Simulation summary

With DFT (PBEsol), we obtain for a zinc dopant on a molybdenum site (Zn$_{\mathrm{Mo}}$) in Mo$_{3}$Mg$_{2}$O$_{8}$ (P6$_{3}$mc) (site fraction 1/6) (remark: doubtful: a label or description may not fit the structure that was computed) a mean density of states in a window of roughly ±0.4 eV centred on E$_{F}$ of 0.106 states/eV per atom. Calculations on the (0001) facet of NiMgO$_{3}$ (R$\bar{3}$) (slab thickness = 13.5 Å) with r2SCAN+rVV10 yield a surface energy of 1.20 J m⁻². With AM05, we obtain for neutral antisite gold on the silver sublattice (Au$_{\mathrm{Ag}}$) (site 1 of 2) in Ag$_{6}$AuPd (P$\bar{6}$m2) (supercell of 24 atoms) a mean density of states in a window of roughly ±0.4 eV centred on E$_{F}$ of 0.281 states/eV per atom. With hybrid DFT (HSE06), we obtain for a zinc dopant on a tantalum site (Zn$_{\mathrm{Ta}}$) in B-Ta$_{2}$O$_{5}$ (site fraction 1/12) a substitution energy E$_{sub}$ of 11.88 eV. Calculations on a hydrogen dopant on an oxygen site (H$_{\mathrm{O}}$) (2-fold site) in V$_{2}$MgO$_{6}$ (C2/m) (site fraction 1/36) with DFT (PBEsol) (remark: doubtful: this method may have relaxed the cell to another structure than the given one) yield a substitution energy E$_{sub}$ of 3.82 eV. Calculations on an indium dopant on a silicon site (In$_{\mathrm{Si}}$) in CoIrTiSi (F$\bar{4}$3m) (site fraction 1/8) with MACE-MPA-0+D3(BJ) (machine-learned potential) (remark: not the ground state) yield a substitution energy E$_{sub}$ of 1.07 eV. With DFT (PBEsol), we obtain for VZr$_{2}$Ta$_{3}$Hf$_{3}$ (R3) a ΔE$_{f}$ of 0.11 eV per atom. Calculations on IrTiO$_{4}$ (I4$_{1}$md) with r2SCAN+rVV10 (remark: doubtful: it includes the strain energy of another functional's geometry) yield a ΔE$_{f}$ of -2.12 eV per atom. In the lab, Ba3Nb2O8 (R-3m) shows a volume of 17.29 Å³/atom (diffraction). Calculations on palmierite-type Ba3Nb2O8 (R-3m) with DFT (PBEsol) yield a volume of 17.0 Å³/atom. With DFT (PBEsol), we obtain for NiFeY$_{2}$Ge$_{4}$ (Amm2) a bulk modulus K of 112 GPa. Calculations on HfTiSnS6 (R3) with r2SCAN+D3(BJ) yield a cell length a of 6.198 angstrom and a lattice constant c of 17.60 angstrom. Calculations on Cl substituting for O (5-fold site) in LaVO3 (Pnma) (1 in 24) with DFT (PBEsol) (remark: not the ground state) yield a mean density of states in a window of roughly ±0.4 eV centred on E$_{F}$ of 0.479 states/eV per atom, a spin polarisation near the Fermi level of 86.00 %, a total magnetic moment per cell of 16.97 μ_B and a maximum site-projected spin moment of 1.572 μ_B. Calculations on the (010) facet of NiNaO$_{2}$ (P2$_{1}$/c) (slab thickness = 4.5 Å) with DFT (PBEsol) yield a mean density of states in a window of roughly ±0.2 eV centred on E$_{F}$ of 0.443 states/eV per atom, a spin polarisation near the Fermi level of -32.16 % and a maximum site-projected spin moment of 0.791 μ_B. Calculations on a gold dopant on a nickel site (Au$_{\mathrm{Ni}}$) in NiCo$_{2}$Rb$_{2}$S$_{4}$ (Fmmm) (site fraction 1/4) with DFT (PBEsol) yield a total magnetic moment per cell of 7 μ_B and a maximum site-projected spin moment of 0.879 μ_B. Calculations on a tantalum dopant on a titanium site (Ta$_{\mathrm{Ti}}$) in In$_{2}$Rh$_{3}$Ti (P4/mmm) (site fraction 1/4) with DFT (LDA) yield a mean density of states in a window of roughly ±0.4 eV centred on E$_{F}$ of 0.636 states/eV per atom. With hybrid DFT (HSE06), we obtain for the (110) facet of PtCoFe (I4mm) (slab thickness = 5.7 Å) a calculated VBM–CBM gap of 0.00 eV.